First-principles data

With DFT (PBEsol), we obtain for MgHf3N4 (Pm-3m) (compare: mixture) a V_0 (PBEsol) of 11.14 Å³/atom and a PBEsol formation enthalpy ΔH_f at 0 K of -1.762 eV per atom.
Calculations on the (121) surface of BeCr2O4 (Pnma) with HSE06, as a correction to r2SCAN+rVV10 yield an ionization energy I from DFT-HSE06 of 7.44 eV and a HSE06 electron affinity of 2.83 eV.
With r2SCAN meta-GGA, we obtain for Zr3GeC2 (P63/mmc) an E_f of -0.97 eV per atom.
Calculations on interstitial Li in HfZr2C3 (P-3m1) with r2SCAN meta-GGA yield a Li binding energy (one added atom) of -3.19 eV, a voltage on addition of one Li atom of -3.19 V, a volume change on inserting one Li atom of 7.7 Å3 and a total magnetic moment of the cell with one extra Li atom relative to the pristine cell of 0.00 μB.
With r2SCAN meta-GGA, we obtain for LaPd2Zn (Pnma) a volume per atom of 19.5 Å³/atom.
Calculations on Ba3PdBi2 (Pnma) with G0W0@r2SCAN (with r2SCAN's spin-orbit coupling added) yield a calculated lowest direct G₀W₀ quasiparticle gap including SOC of 0.48 eV and a calculated minimum direct gap minus fundamental gap from G0W0 with spin-orbit coupling of 0.01 eV.
With RPBE, we obtain for MgCuGa (Amm2) (remark: −1.94 eV on another face) an E_ad of S using RPBE of -1.584 eV.
With r2SCAN meta-GGA, we obtain for the (017) facet of HfNb2B4 (Immm) a workfunction of 4.09 eV.
Calculations on the (110) facet of Ga2SiS (I-42d) with r2SCAN+rVV10 yield an electron affinity (semilocal DFT) of 3.81 eV and an ionization potential (semilocal DFT) of 5.45 eV.
Calculations on LiAlTiO4 (Imma) with HSE06 hybrid DFT yield a calculated band-gap energy of 4.34 eV.
Calculations on BaNd2ZnO5 (I4/mcm) with r2SCAN meta-GGA yield an E_f of -3.04 eV per atom.
With r2SCAN meta-GGA, we obtain for Ni2CuSi4 (R-3m) an E_f of -0.28 eV per atom.
Calculations on the (0001) facet of BaTa2O6 (P-31m) with HSE06, as a correction to r2SCAN (remark: edges about 2.6 eV deeper on a face of like energy) yield a HSE06 electron affinity of -0.58 eV and an ionization energy I from DFT-HSE06 of 5.38 eV.
With r2SCAN meta-GGA, we obtain for CaThMn4Ge4 (Cmmm) a calculated band-gap energy of 0.00 eV.
With HSE06 hybrid DFT, we obtain for defect chalcopyrite ZnGa2Te4 (I-4) a calculated band-gap energy of 1.89 eV. When ZnGa2Te4 (I-4) is measured, the band gap is 1.35 eV (defect chalcopyrite, 298 K, structure uncertain).
With r2SCAN+rVV10, we obtain for B2 ScAl a calculated band-gap energy of 0.00 eV.
Calculations on Lu12OsTa3O28 (C2) with r2SCAN meta-GGA yield a shear modulus of 91 GPa and a Young's modulus of 230 GPa.
With RPBE, we obtain for the (10-11) facet of Mo3Se4 (R-3) (remark: on (10−11), next to Mo) a DFT-RPBE CO2 dissociation barrier starting from the gas-phase molecule of 2.055 eV, a RPBE transition-state energy for CO2 dissociation of 2.05 eV and a DFT-RPBE energy of side-by-side CO2 dissociation products of 1.50 eV.
With r2SCAN meta-GGA, we obtain for the (100) surface of La2B4O9 (P-1) a γ_surf of 0.84 J/m².
With r2SCAN meta-GGA, we obtain for BiAuO2 (C2/c) a density ρ of 9.51 g/cm³, an E_compound − E_competing phases of 97 meV per atom and a cohesive energy E_c of 3.62 eV per atom.
With HSE06 hybrid DFT, we obtain for Ca12AgV7O32 (P1) a calculated min. direct gap of 2.32 eV.
Calculations on K2Zn4Mn2Si4O15 (Imm2) with HSE06 hybrid DFT yield a volume per atom of 13.8 Å³/atom. Measurements on it find a volume of 13.65 Å³/atom (diffraction).
With DFT (PBEsol), we obtain for the (102) facet of chalcopyrite MgGeAs2 a γ_surf of 0.65 J/m².
Calculations on Li2MnBr6 (R-3) with HSE06 hybrid DFT yield a calculated min. direct gap of 1.59 eV.